Simulation summary

Q: What does PBE give for KPt3AlSi [P-6m2]?
A: The ΔE_f is -0.65 eV atom⁻¹.

Q: What does r2SCAN give for Mg2Pt2Sn [P3m1, #156]?
A: The ΔE_f is -0.78 eV atom⁻¹.

Q: What does r2SCAN+rVV10 give for monoclinic SiAs [C2/m]?
A: The ΔE_f is -0.11 eV atom⁻¹.

Task: estimate the r2SCAN result for AcPtAu [P-6m2, #187].
Answer: ΔE_f -1.00 eV atom⁻¹

Q: What does r2SCAN+rVV10 give for KBeBr2Cl [C2/m, #12]?
A: The ΔE_f is -1.66 eV atom⁻¹.

Q: What does r2SCAN+rVV10 give for NaBeF3 [Cc, #9]?
A: The ΔE_f is -3.30 eV atom⁻¹.

Task: estimate the r2SCAN result for RhIrSn [Pnma, #62].
Answer: ΔE_f -0.16 eV atom⁻¹

Q: What does r2SCAN+rVV10 give for NaTaOCl4 [C2, #5]?
A: The ΔE_f is -2.09 eV atom⁻¹.

Q: What does r2SCAN give for KBeAs [C2/m, #12]?
A: The ΔE_f is -0.56 eV atom⁻¹.

Q: What does r2SCAN+D4 give for Cu3GaBr2Cl4 [P31m]?
A: The ΔE_f is -0.76 eV atom⁻¹.

Task: estimate the r2SCAN result for Li2CaBeN2 [P-421m, #113].
Answer: ΔE_f -0.85 eV atom⁻¹

Q: What does HSE06 give for Ca3WO6 [P21/c, #14]?
A: The ΔE_f is -2.85 eV atom⁻¹.
Experimentally, it has a formation enthalpy of -2933 kJ/mol (298 K).

Q: What does r2SCAN+rVV10 give for LiBH4 [Cc]?
A: The ΔE_f is -0.37 eV atom⁻¹.
When LiBH4 (Pnma) is measured, the formation enthalpy is -184.7 kJ/mol, or -0.3191 eV/atom (powder, 298.15 K, calorimetry of hydrolysis in aqueous HCl).

Q: What does r2SCAN give for NaSnP [P63mc, #186]?
A: The ΔE_f is -0.40 eV atom⁻¹.

Task: estimate the r2SCAN result for BaSmNi2O5 [P4/mmm, #123].
Answer: ΔE_f -2.30 eV atom⁻¹

Task: estimate the r2SCAN result for NaGe [C2/c, #15].
Answer: ΔE_f -0.21 eV atom⁻¹

Task: estimate the vdW-DF-cx result for rock-salt AgBr.
Answer: ΔE_f -0.28 eV atom⁻¹
In the lab, it shows a formation enthalpy of -23.78 kcal/mol (298.15 K).

Q: What does r2SCAN+rVV10 give for NaPbCl3 [R-3, #148]?
A: The ΔE_f is -1.69 eV atom⁻¹.

Task: estimate the r2SCAN result for Lu2BeZn [Fm-3m, #225].
Answer: ΔE_f -0.17 eV atom⁻¹

Task: estimate the vdW-DF-cx result for RhNbO4 [Cmm2, #35].
Answer: ΔE_f -1.90 eV atom⁻¹

Q: What does r2SCAN+rVV10 give for Y2AsO4(N3) [P-1]?
A: The ΔE_f is -2.10 eV atom⁻¹.

Q: What does r2SCAN give for Nb22Cd5C22 [I4/mmm]?
A: The ΔE_f is -0.54 eV atom⁻¹.

Task: estimate the r2SCAN result for beta-BeO.
Answer: ΔE_f -2.96 eV atom⁻¹
Measurements on BeO (P63mc) find a formation enthalpy of -608 kJ/mol, or -3.15 eV/atom (298 K).

Q: What does HSE06+D3 give for InGeTe3 [R-3]?
A: The ΔE_f is -0.24 eV atom⁻¹.

Task: estimate the r2SCAN result for LiNbSi2O7·3H2O [P1, #1].
Answer: ΔE_f -2.03 eV atom⁻¹

Task: estimate the HSE06 result for SrSc2S4 [Cmcm, #63].
Answer: ΔE_f -2.21 eV atom⁻¹

Task: estimate the r2SCAN+rVV10 result for antiperovskite Ti3TlN.
Answer: ΔE_f -0.91 eV atom⁻¹

Task: estimate the r2SCAN result for LiIn3 [I4/mmm].
Answer: ΔE_f -0.19 eV atom⁻¹

Q: What does r2SCAN give for Mo4P3Se [P-6m2, #187]?
A: The ΔE_f is -0.53 eV atom⁻¹.

Task: estimate the rev-vdW-DF2 result for HfSiSe [P4/nmm, #129].
Answer: ΔE_f -1.03 eV atom⁻¹

Q: What does optB86b-vdW give for TlBiS2 [P63/mmc, #194]?
A: The ΔE_f is -0.47 eV atom⁻¹.

Q: What does r2SCAN+rVV10 give for Y2SnC [P63/mmc]?
A: The ΔE_f is -0.69 eV atom⁻¹.